With PBEsol, we obtain for Hf substituting for Y in orthorhombic yttrium scandium indium nitride (YScInN3) (space group Imm2) (site fraction 1/5) a calculated widest gap near the Fermi level of 1.119 eV and a calculated gap between filled and empty levels of 0.000 eV. With PET-OMat-S (machine-learned potential), we obtain for Au substituting for Pd in PdSe2 (space group Pa-3) (1 in 8) a substitution energy of 0.88 eV. Calculations on orthorhombic TaNbCN (space group Pmm2) with PBEsol yield an energy of formation of -0.93 eV/atom. With PBEsol, we obtain for HfSnGe2O8 (space group I-4m2) a volume of 11.5 Å³/atom. With PBEsol, we obtain for fcc cobalt monohydride a lattice constant a of 3.660 Å, a density of 8.119 g/cm³, a mean distance to the nearest neighbour of 1.830 Å and a mean distance from Co to its 6 nearest neighbours of 1.830 Å. When CoH (Fm-3m) is measured, a = 3.712 Å (powder, 95 K, neutron diffraction). With SevenNet-0 (machine-learned potential), we obtain for orthorhombic ScTaO4 (scandium tantalate) (space group Cmc21) a volume of 13.1 Å³/atom. Calculations on Nb substituting for Hf in hexagonal hafnium nickel antimonide (HfNi2Sb) (space group P63/mmc) (12.5% Nb-doped) with PBEsol yield a density of states within about 0.4 eV of the Fermi level of 0.572 states/eV per atom. Calculations on InGa2Al3P6 (space group Cm) with PBEsol yield a bulk modulus of 83 GPa. With PBEsol, we obtain for Ag substituting for Cu (site 1 of 3) in monoclinic ordered Zr0.5Ti0.5Cu (space group Cm) (site fraction 1/12) a substitution energy of 0.43 eV. Calculations on rhombohedral antimony selenide (space group R-3m) with PBE+D4 yield a calculated band gap of 0.00 eV. In experiments on Sb2Se3 (orthorhombic, Pnma), the band gap is 1.2 eV (0 K, approximate). Calculations on vanadium substituting for Ti in tetragonal ordered Hf0.25Zr0.5Ti0.25O2 (space group I-4) (site fraction 1/4) with r²SCAN yield a lattice constant a of 5.025 Å, a lattice constant c of 10.45 Å, a mean distance from the doped site to its 4 nearest neighbours of 1.826 Å and a change in volume per atom of -0.011 %. With PBE, we obtain for orthorhombic TiGe3O8 (space group Immm) a highest zone-centre vibration of the computed cell of 795.0 cm⁻¹. With PBEsol, we obtain for monoclinic indium aluminum gallium arsenide (In2Al3GaAs6) (space group C2) a density of 4.694 g/cm³, a mean distance to the nearest neighbour of 2.490 Å, a lattice constant a of 5.802 Å, a lattice constant b of 17.44 Å, a lattice constant c of 5.802 Å and a β of the conventional cell of 90.05 °. With PBE, we obtain for a neutral single vacancy (site 1 of 2) in R8 silicon (32-atom simulation cell) a mean outward shift of the defect site's first shell of neighbours of -0.384 Å and a largest shift of a host atom of 1.143 Å. With PET-MAD-S 1.6 (machine-learned potential), we obtain for the neutral C interstitial in hexagonal Lu-Th-Al compound LuThAl6 (space group P-6m2) (pure-element reservoirs, 24-atom supercell) a defect formation energy of 0.41 eV. Calculations on In substituting for Sn (site 1 of 2) in orthorhombic ordered Sn0.75Ge0.25O2 (space group Immm) (site fraction 1/6) with LDA (remark: doubtful) yield a net spin moment of the cell of 0.000 μB and a largest spin moment on one atom of 0.000 μB. Calculations on a neutral vacancy on the Al sublattice (site 1 of 2) in hexagonal indium aluminum nitride (InAl2N3) (space group P63mc) (36-atom simulation cell) with PBE (remark: doubtful: the moment doesn't fit the electron count, so bands are partly filled on this k-mesh) yield a net spin moment of the cell of 2.838 μB and a largest spin moment on one atom of 0.581 μB. With PW91, we obtain for LiZn (space group Cmmm) a volume of 14.7 Å³/atom. Measurements on LiZn (Fd-3m) find a volume of 15.14 Å³/atom (diffraction). Calculations on the orthorhombic Si2P2S(010) surface (space group Cmc21) (12.5 Å thick layer) with PBEsol yield an ionization energy of 5.59 eV. Calculations on orthorhombic CsAlSO (space group Imma) with r²SCAN (remark: doubtful: it includes the strain energy of another functional's geometry) yield an energy of formation of -2.10 eV/atom. With PBE, we obtain for Se substituting for Te in 2H-tungsten ditelluride (site fraction 1/16) (remark: doubtful: it includes the strain energy of another functional's geometry) a substitution energy of -0.72 eV. With r²SCAN+rVV10, we obtain for a neutral Te vacancy (next to 2 Bi and 1 Sb) in a sheet of Bi2Sb2SeTe5 (20-atom cell, from the pure elements) (remark: doubtful: it includes the strain energy of another functional's geometry) a defect formation energy of 1.41 eV. Calculations on tetragonal ordered PbS0.5Se0.5 (space group P4/nmm) with PET-OMat-S (machine-learned potential) yield a volume of 28.6 Å³/atom. Calculations on a neutral vacancy on the Bi sublattice in cubic platinum dibismuthide (24-atom simulation cell) with r²SCAN yield a density of states within about 0.4 eV of the Fermi level of 0.385 states/eV per atom. With HSE06@PBE, we obtain for the (11-20) surface of ferroelectric LiTaO3 (space group R3c) (7.8 Å film) a calculated band gap of 4.87 eV. In experiments on bulk LiTaO3 (R3c), the band gap is 4.7 eV. Calculations on Pb substituting for Tl in orthorhombic TlCl (thallium chloride) (space group Cmcm) (8.33% Pb-doped, under -0.5% (100) epitaxial strain) with PBEsol yield a lattice constant a of 4.211 Å, a lattice constant b of 11.82 Å, a lattice constant c of 4.640 Å, a mean distance from the doped site to its 9 nearest neighbours of 3.188 Å and a change in volume per atom of -0.073 %. Calculations on the (10-10) surface plane of trigonal yttrium scandium nitride (YSc2N3) (space group P-3m1) (5.7 Å thick layer) with PBE yield a work function of 3.72 eV. With PET-OMat-S (machine-learned potential), we obtain for monoclinic ordered CaI1.25Br0.75 (space group Cm) a bulk modulus of 10 GPa. Calculations on O substituting for N (site 1 of 8) in SiGe5N8 (space group Pm) (1 in 16) with r²SCAN yield a calculated widest gap near the Fermi level of 2.200 eV and a calculated gap between filled and empty levels of 0.000 eV. Calculations on monoclinic Sc3InAlGaN6 (space group Cm) with PBEsol (remark: doubtful) yield a static permittivity of 44.3. With PBEsol, we obtain for C substituting for N (next to 2 In and 4 Sc) in tetragonal yttrium scandium indium nitride (YSc2InN4) (space group P4/mmm) (site fraction 1/16) (remark: doubtful) a substitution energy of 3.58 eV. Calculations on rhombohedral LaScO3 (lanthanum scandate) (space group R-3c) with r²SCAN yield an energy of formation of -3.82 eV/atom.